Computed values

- Cl6In2PbSr [R3]: DD-RSH-CAM computed Eg 4.94 eV
- Br2CaCl2Rb2 [I4/mmm]: HSE computed Eg 5.71 eV
- Ge2Zn [Fm-3m]: r²SCAN computed Eg 0.00 eV
- CrNi3 [Pm-3m], in the CrIr3 lattice: HSEsol computed Eg 0.00 eV
- B20 GeRu [P2_13], (111) biaxial strain, ε = +2.25%: optB88-vdW (remark: doubtful: the gap is so narrow that the bands may be crossed or inverted) computed Eg 0.05 eV [measured: unstrained GeRu (B20 cubic, P213): band gap = 0.15 eV (ceramic, electrical resistivity)]
- ClCsF6 [R-3], ε_biax = +1.6% in the (0001) plane, all other strains zero: optB88-vdW computed Eg 3.26 eV
- O8Sc3Y [Cm], (010) biaxial strain, ε = -1.6%: r²SCAN computed Eg 4.05 eV
- Al3NP2 [P3m1]: SCAN computed Eg 0.54 eV
- AgSc3Si2Zn3 [P-62m]: r²SCAN computed Eg 0.00 eV
- wurtzite beryllium selenide: HSE computed Eg 4.17 eV [measured: BeSe (F-43m): band gap = 4.2 eV]
- BaCoP2Pt [I-4m2], in the BaCoNiP2 lattice: HSE computed Eg 0.00 eV
- C2CdGeTi4 [P-6m2]: r²SCAN computed Eg 0.00 eV
- AuBr2Cs3 [Immm]: HSE computed Eg 3.75 eV
- Y3Ga2InN6 [C2/m]: HSE computed Eg 1.22 eV
- InAl3P4 [Pmm2]: HSE computed Eg 2.17 eV
- O8Sn3Zr [Pmmm]: GW (G₀W₀@r²SCAN) computed Eg 3.47 eV
- Al2CrZn [I-4m2]: WC computed Eg 0.00 eV
- Bi3O2SbSe4 [Cm]: HSE computed Eg 1.58 eV
- MgZn2In2O6 [R3m], +2% biaxial strain in the (11-20) plane, other dimensions held: HISS computed Eg 3.34 eV
- cadmium sulphide [I4/m]: CAM-B3LYP computed Eg 4.83 eV [measured: CdS (wurtzite, zincblende): band gap = 2.42 eV (300 K, direct)]
- HfMoGe [Pnma], +1% uniaxial strain along [010]: GGA-PBEsol computed Eg 0.00 eV
- stannite CdCu2SiTe4: r²SCAN+D3(BJ) computed Eg 0.78 eV
- SrMgC2O6 [R-3], -1% biaxial strain in the (0001) plane: HISS+SOC computed Eg 8.11 eV
- CaLaO6SbZn [Cm]: HSE computed Eg 4.31 eV
- CrB-type titanium monoboride: MS-PBEl computed Eg 0.00 eV [measured: TiB (Pnma): band gap = 0 eV (a metal, no gap)]
- Ti3Ir2AgGaAl2 [Amm2]: HSE computed Eg 0.00 eV
- Pd2Se2IBr3 [Pm], on the lattice of Pd2Te2IBr3: rVV10 (remark: doubtful: the gap is so narrow that the bands may be crossed or inverted) computed Eg 0.13 eV
- AuRuZnZr [Pmmm]: HISS computed Eg 0.00 eV
- CMgY3 [Pm-3m], uniaxial [110] strain of +1%: DFT-LDA computed Eg 0.00 eV
- NaRbSe [P4/nmm]: rMS-RPBEl computed Eg 1.74 eV
- NiTaW [Ima2]: HISS computed Eg 0.00 eV
- Mn2RuC6As6 [P-31m]: HSE computed Eg 0.56 eV